When NaAgC2N2 (R-3m) is calculated with TASK, the calculated Eg^dir is 3.774 eV.
We ran HSE on Fe2Co3Pt2Ni (I-4m2, No. 119) and found that its mean density of states in a window of roughly ±0.2 eV centred on EF is 0.422 states/eV per atom, its spin polarisation in the vicinity of the Fermi level is -58.39 % and its highest spin moment of any atom is 3.384 μ_B.
We ran Stillinger-Weber (force field) on Zn2Cd2S2SeTe (Amm2, No. 38) and found that its min. optical phonon freq. at Γ (imag. as negative) is 75.13 cm⁻¹.
When Sr3Mg2P4 (C2/m) (+2% biaxial strain in the (100) plane) is calculated with r2SCAN0 (remark: doubtful), the calculated Eg^dir is 1.420 eV.
We ran HSE on TaMoN2 (Pmma, No. 51) and found that its bulk modulus K is 379 GPa.
When Mn3P (Cmcm, No. 63) (-2.4% uniaxial strain along [010]) is calculated with PBEsol+DMFT, the largest long-lived d-shell local moment in the paramagnetic state is 1.714 μ_B, the maximum equal-time d-shell moment is 2.532 μ_B and the mass enhancement factor is 3.438.
When Sn3Ge2Si7 (Cm, No. 8) is calculated with GFN1-xTB (tight binding), the mean atomic volume is 24.2 Å^3/atom.
When Ca8Li6AlCd (Cmmm, No. 65) is calculated with SevenNet-l3i5 (machine-learned potential), the min. optical phonon freq. at Γ (imag. as negative) is 35.47 cm⁻¹.
We ran LDA on RbNiO6I (P312, No. 149) (at 1.5 GPa) and found that its mean atomic volume is 14.6 Å^3/atom.
We ran HSE06+D3 on C14H12O8S4 (P-1) (+2% biaxial strain in the (001) plane) and found that its maximum distance from C to its first-shell neighbors is 1.485 Å.
When bismuth thiobromide (P3m1, No. 156) is calculated with MACE-MPA-0+D3(BJ) (machine-learned potential), the mean atomic volume is 30.2 Å^3/atom. As measured, BiSBr (Pnma) has a volume of 26.00 Å³/atom (diffraction).
When Mn3Cu (Pmmn, No. 59) (-2.25% uniaxial strain along [001]) is calculated with PBEsol+DMFT, the largest long-lived d-shell local moment in the paramagnetic state is 0.947 μ_B, the maximum equal-time d-shell moment is 2.278 μ_B and the mass enhancement factor is 2.011.
When MgZrPd2 (P63/mmc) is calculated with HSE, the mean atomic volume is 17.8 Å^3/atom.
When orthorhombic Ti3Sn (at 8 GPa) is calculated with r²SCAN, the mean atomic volume is 16.8 Å^3/atom.
We ran GGA-PBEsol on HgZn5S5Se (P3m1, No. 156) and found that its calculated Eg^dir is 0.940 eV.
We ran LDA on Ag2BiSbSe4 (Cmme, No. 67) (remark: doubtful: it includes the strain energy of another functional's geometry) and found that its formation enthalpy is -0.17 eV per atom.